Computed values

- Sn2(BO3)I in P321, no. 150: r²SCAN+rVV10 density 4.80 g cm⁻³, energy above the convex hull of competing phases 25 meV atom⁻¹, E_coh 4.93 eV/atom
- CsAgBr2 in Cmcm, no. 63: r²SCAN+rVV10 volume per atom 33.0 Å^3/atom [experiment: volume = 33.86 Å³/atom (diffraction)]
- zircon-type scandium orthoarsenate: r²SCAN with independent particles and HSE06's gap reciprocal dispersive power 45.5
- defect chalcopyrite zinc indium selenide: DD-r²SCANH with spin-orbit coupling DD-r²SCANH E_g(min. direct) − E_g(fundamental) 0.00 eV
- Hf2C in P-3m1: DFT (r2SCAN) density 12.41 g cm⁻³, energy above the convex hull of competing phases 39 meV atom⁻¹, E_coh 7.51 eV/atom, total DOS at the Fermi energy 0.57 per eV per atom
- FeRhIr4 in Pmmm: r²SCAN, from the Fermi surface average unscreened plasma frequency 5.89 eV
- titanium(II) bromide (TiBr2) in P63/mmc, no. 194: optB86b-vdW density 5.09 g cm⁻³ [experiment: TiBr2 (CdI2 type, P-3m1): density = 4.66 g/cm³ (X-ray diffraction)]
- Dy3Hg3Sn2 in Cmcm: DFT (r2SCAN) E_f -0.64 eV/atom
- CsHBr2Cl2 in C2/m, no. 12: vdW-DF-cx E_f -0.94 eV/atom
- Mn7CuSi13 in Cc: DFT (r2SCAN) static dielectric constant κ 72.2
- PdAu2O4 in P4/m, no. 83: DFT (PBEsol) E_f -0.27 eV/atom
- TlGeI2Br in Pc, no. 7: r²SCAN+rVV10 magnetic moment per atom 0.00 Bohr magnetons per atom
- divanadium pentoxide (V2O5) in P4/n, no. 85: r²SCAN+rVV10 volume per atom 12.1 Å^3/atom [experiment: V2O5 (Pmmn): volume = 12.91 Å³/atom (diffraction)]
- ThRh3B in P-6m2, no. 187: DFT (r2SCAN) E_f -0.68 eV/atom
- (ClO2)PF6 in Cmm2, no. 35, start: r²SCAN: GW (G0W0 from r²SCAN) calculated electronic band gap 6.33 eV
- NaTaB4 in P6/mmm, no. 191: DFT (PBEsol) electrical resistivity at 300 K 9.5 micro-ohm cm
- aluminum orthotantalate (AlTaO4) in I41md, no. 109, temperature: 300: DFT (r2SCAN) r2SCAN BTE 4ph share of heat-carrying phonon scattering at T = 300 K 5 %, r2SCAN BTE mean free path Λ_50 at 50% thermal conductivity accumulation at 300 K 40.1 nm
- NiSi2 in Fm-3m: DFT (r2SCAN) density 4.89 g cm⁻³, energy above the convex hull of competing phases -30 meV atom⁻¹, E_coh 5.01 eV/atom, total DOS at the Fermi energy 0.27 per eV per atom [experiment: density = 4.8 g/cm³ (300 K)]
- BaRu2Ge2 in Fddd, no. 70: DFT (r2SCAN) density 7.46 g cm⁻³, energy above the convex hull of competing phases -125 meV atom⁻¹, E_coh 5.02 eV/atom, total DOS at the Fermi energy 0.27 per eV per atom
- LiBiF4 in P21/c, no. 14: DFT (r2SCAN) magnetic moment per atom 0.00 Bohr magnetons per atom
- BiI2Br in Immm: r²SCAN+rVV10 magnetic moment per atom 0.00 Bohr magnetons per atom
- Ba2AsBr in R-3m: r²SCAN+rVV10 m_h* along the heaviest direction 8.54 mₑ, VB1–VB2 splitting at the VBM 0.12 eV, smallest vertical gap to the next band up among states near the conduction band edge 2.02 eV, minimum VB1–VB2 splitting over states near the VBM 0.00 eV
- indium monoiodide (InI) in Cmcm, no. 63: DFT (PBEsol) static dielectric constant κ 40.7 [experiment: static permittivity = 26 (orthorhombic, 298 K)]
- Sr2TaReO6 in Fm-3m, no. 225: DFT (r2SCAN) volume per atom 12.8 Å^3/atom
- sodium lithium carbonate (NaLiCO3) in P-6c2, no. 188: HSE06+D3 E_f -1.92 eV/atom
- NaHoTi2O6 in Pmc21, no. 26: DFT (r2SCAN) volume per atom 11.0 Å^3/atom
- CaNbO3 in Imma, no. 74: DFT (r2SCAN) (remark: the magnetic order is undecided) max. atomic moment 0.07 Bohr magnetons, saturation magnetisation μ_0M_s 0.03 T, magnitude of the spin polarization at the Fermi level 8 %, energy gain of the FM state over the most stable alternative spin configuration 1 meV per magnetic atom
- Na3Li4Be3Cl13 in P63, no. 173: DFT (PBEsol) largest e_33 over all crystal orientations 0.16 C/m², maximum longitudinal piezoelectric coefficient d_33 7.1 pC/N, highest longitudinal piezoelectric g constant 128.9 mV m/N, highest piezoelectric charge constant in shear 14.5 pC/N, piezoelectric d coefficient for hydrostatic loading 7.4 pC/N, highest piezoelectric coupling k² for thickness-longitudinal vibration 1.7 %
- PbTeI6 in R3, gap: HSE06, wavelength: 589, thickness: 500: an independent-particle absorption spectrum with spin-orbit coupling (PBE, with HSE06's shift) calculated absorption onset offset E_onset − E_g including SOC 0.09 eV, polarization-dependent absorption edge shift including spin-orbit effects 0.00 eV, absorption coefficient α at λ = 589 nm (SOC included) 14.44 per μm, solar cell efficiency limit η_max at 500 nm absorber thickness including spin-orbit interaction 24.8 %, n(589 nm) with SOC 4.40, double refraction at a wavelength of 589 nm with spin-orbit effects included 0.242
- sodium tetrathioarsenate (Na3AsS4) in Pmn21, no. 31: DFT (r2SCAN) highest piezoelectric coupling k² for thickness-longitudinal vibration 10.5 %, maximum longitudinal piezoelectric coefficient d_33 44.2 pC/N, largest e_33 over all crystal orientations 0.41 C/m², maximum effective transverse piezoelectric coefficient e31,f 0.52 C/m², highest longitudinal piezoelectric g constant 572.8 mV m/N, max. harvester FoM e31,f²/ε 4.9 GPa
- Ca2PCl in R-3m, no. 166: r²SCAN+rVV10 with independent particles and HSE06's gap, where absorption reaches 1 per μm (remark: by direct transitions alone, 0.33 eV above the indirect gap) absorption onset (α = 1 μm⁻¹) 2.55 eV
- PtPI in F-43m, no. 216: r²SCAN+rVV10 m_h* along the heaviest direction 0.942 mₑ, VB1–VB2 splitting at the VBM 0.00 eV, limited electron DOS mass 0.60 mₑ